Computed values

orthorhombic CoUO4 (Imma) by r²SCAN+U -> bulk over shear modulus 2.01, longitudinal sound speed 4.84 km/s, transverse sound speed 2.65 km/s, mean sound speed 2.95 km/s, Debye temperature 380 K, minimum lattice thermal conductivity 1.1 W/(m K)
Cr4ZnC2P (P-6m2) by DFT (r2SCAN) -> largest spin moment within a sphere 1.89 μB, best other order less best altermagnet -20 meV per magnetic atom
orthorhombic Na2MgF4 (Pbam) by DFT (r2SCAN) -> hole mass (along b) 5.8 m_e, hole mass (along c) 8.0 m_e, hole mass (along a) 8.9 m_e
tetragonal YNi4In6 (I-42m) by DFT (r2SCAN) -> interband ε2 (3 eV) 17, interband ε2 (5 eV) 7.5
tetragonal La8Bi5Te (I-4) by r²SCAN+rVV10 -> plasma frequency 1.53 eV, rms Fermi velocity 1.75 ×10⁵ m/s, resistivity times mean free path 41.2 ×10⁻¹⁶ Ω m², lowest plasma frequency 1.49 eV, highest plasma frequency 1.54 eV, resistivity times mean free path along best axis 40.1 ×10⁻¹⁶ Ω m²
monoclinic Zr(Se2O5)(SeO4) (Cc) by DFT (r2SCAN) -> bulk over shear modulus 2.38, longitudinal sound speed 4.00 km/s, transverse sound speed 2.08 km/s, mean sound speed 2.33 km/s, Debye temperature 275 K, minimum lattice thermal conductivity 0.72 W/(m K)
low-temperature argyrodite Cu8GeS6 by DFT (r2SCAN) -> distance to the next valence band 0.10 eV
trigonal SrAgRhF6 (P312) by DFT (r2SCAN) -> energy above hull 49 meV/atom, cohesive energy 4.16 eV/atom, density 4.78 g/cm³
monoclinic CsNa2Tl3Cl6 (C2/m) by r²SCAN + spin-orbit coupling -> valence spin splitting 0.00 meV, valence spin splitting coefficient α 0.00 eV Å, conduction spin splitting 0.00 meV, conduction spin splitting coefficient α 0.00 eV Å
tetragonal CoPt5Bi (P4/mmm) by DFT (r2SCAN) -> mean Bader basin volume (Co) 9.7 Å³, mean Bader basin volume (Pt) 18.0 Å³, mean Bader basin volume (Bi) 21.2 Å³
orthorhombic Ba3TiAs4 (Pnma) by r²SCAN+rVV10 -> electron density of states mass 2.0 m_e, effective density of conduction states at 300 K 7.2e+19 per cm³, distance to the next conduction band 0.00 eV, hole mass 1.0 m_e, hole density of states mass 0.89 m_e, effective density of valence states at 300 K 2.1e+19 per cm³
orthorhombic ScRu2Si2 (Pbcm) by DFT (r2SCAN) -> largest spin moment within a sphere 0.66 μB
CuZn2TeO6 (P21/c) by DFT (r2SCAN) -> bulk over shear modulus 2.46, longitudinal sound speed 5.81 km/s, transverse sound speed 2.99 km/s, mean sound speed 3.34 km/s, Debye temperature 452 K, minimum lattice thermal conductivity 1.3 W/(m K)
orthorhombic ErCrB4 (Pbam) by DFT (r2SCAN) -> states at the Fermi level per eV per atom of its element (Er 5d) 0.071, states at the Fermi level per eV per atom of its element (Cr 3d) 0.092, states at the Fermi level per eV per atom of its element (B 2p) 0.011
tetragonal Ni3RhGa4 (I4/mmm) by DFT (r2SCAN) -> formation energy -0.42 eV/atom
C2HCuN4O2 (P212121) by hybrid DFT (HSE06) -> calculated least direct gap 2.01 eV, calculated band gap with spin-orbit coupling 1.89 eV
NiRuP6 (C2/m) by DFT (r2SCAN) -> plasma frequency 1.03 eV, rms Fermi velocity 2.89 ×10⁵ m/s, resistivity times mean free path 146 ×10⁻¹⁶ Ω m², lowest plasma frequency 0.76 eV, highest plasma frequency 1.30 eV, resistivity times mean free path along best axis 96.5 ×10⁻¹⁶ Ω m²
monoclinic RbTlNiBr4 (P21/m) by r²SCAN+U+rVV10 -> electron mass (at 6° from [101]) 12 m_e, electron mass (along b) 20 m_e
K2Cr2US6 (C2/m) by DFT (r2SCAN) -> elastic constant (C46) 6.3 GPa
tetragonal La2CoPd3Ge4 (P4mm) by DFT (r2SCAN) -> states at the Fermi level per eV per atom of its element (La 5d) 0.76, states at the Fermi level per eV per atom of its element (La 4f) 0.084, states at the Fermi level per eV per atom of its element (Co 3d) 1.03, states at the Fermi level per eV per atom of its element (Pd 4d) 0.33, states at the Fermi level per eV per atom of its element (Ge 4s) 0.031, states at the Fermi level per eV per atom of its element (Ge 4p) 0.49
orthorhombic SbPSe3 (Pnma), recoil-free γ-ray resonance absorption by antimony-121 by r²SCAN+rVV10 -> isomer shift against InSb (Sb) -4.99 mm/s, quadrupole coupling (Sb) 9.07 mm/s, field gradient Vzz (Sb) -20.7 ×10²¹ V/m², field gradient's asymmetry (Sb) 0.16
tetragonal VCo4Al5 (P4/mmm) by DFT (r2SCAN) (remark: metallic, and in good metals electrons carry most of the heat) -> bulk over shear modulus 1.33, longitudinal sound speed 7.32 km/s, transverse sound speed 4.49 km/s, mean sound speed 4.96 km/s, Debye temperature 644 K, minimum lattice thermal conductivity 1.7 W/(m K)
Hg3GeS2F6 (P-3m1) by r²SCAN+rVV10 shifted to the HSE06 gap -> refractive index at long wavelengths 1.97, electronic permittivity 3.89, refractive index at 589 nm 2.03, birefringence at long wavelengths 0.203, birefringence at 589 nm 0.229, Abbe number 22
orthorhombic Sr2NiPtAl4 (Amm2) by DFT (r2SCAN) -> bulk modulus 62 GPa
orthorhombic VFe2B4 (Immm) by DFT (r2SCAN) -> field gradient Vzz (V) 1.42 ×10²¹ V/m², field gradient's asymmetry (V) 0.69, quadrupole coupling size (V) 1.78 MHz, highest NQR line (V) 0.362 MHz, field gradient Vzz (Fe) -3.29 ×10²¹ V/m², field gradient's asymmetry (Fe) 0.15
monoclinic Zr2Ta4Sn3C3 (C2/c) by DFT (r2SCAN) -> resistivity times mean free path along worst axis 46.0 ×10⁻¹⁶ Ω m²
tetragonal VCr3 (P4/mmm) by DFT (r2SCAN) (remark: may be wrong, to judge by measurements) -> mean spins with what they induce (V) 1.6 μB
hexagonal Hf3C2S (P63/mmc) by DFT (r2SCAN) -> volume 14.1 Å³/atom
tetragonal ScTi2AlC (P4/mmm) by DFT (r2SCAN) -> electrons per atom (filled shells, Sc 3d) 1.9, band centre from the Fermi level (filled shells, Sc 3d) -2.30 eV, electrons per atom (filled shells, Ti 3d) 2.8, band centre from the Fermi level (filled shells, Ti 3d) -2.01 eV, electrons per atom (filled shells, Al 3p) 2.7, band centre from the Fermi level (filled shells, Al 3p) -2.11 eV
monoclinic BaFe2S3 (Pm) by GW (G0W0@r²SCAN) -> calculated band gap 1.50 eV [experimental value: BaFe2S3 (Cmcm): band gap = 0.16 eV (Arrhenius fit of resistivity)]
Ta3VRu (C2/m), 99Ru Mössbauer spectrum by DFT (r2SCAN) -> isomer shift against Ru metal (Ru) 0.01 mm/s, quadrupole coupling (Ru) 0.33 mm/s, field gradient Vzz (Ru) 4.21 ×10²¹ V/m², field gradient's asymmetry (Ru) 0.50
monoclinic Pd6Cu2Sn (C2/m), recoil-free γ-ray resonance absorption by tin-119 by DFT (r2SCAN) -> isomer shift against CaSnO3 or SnO2 (Sn) 1.48 mm/s, quadrupole splitting (Sn) 0.67 mm/s, field gradient Vzz (Sn) -8.04 ×10²¹ V/m², field gradient's asymmetry (Sn) 0.20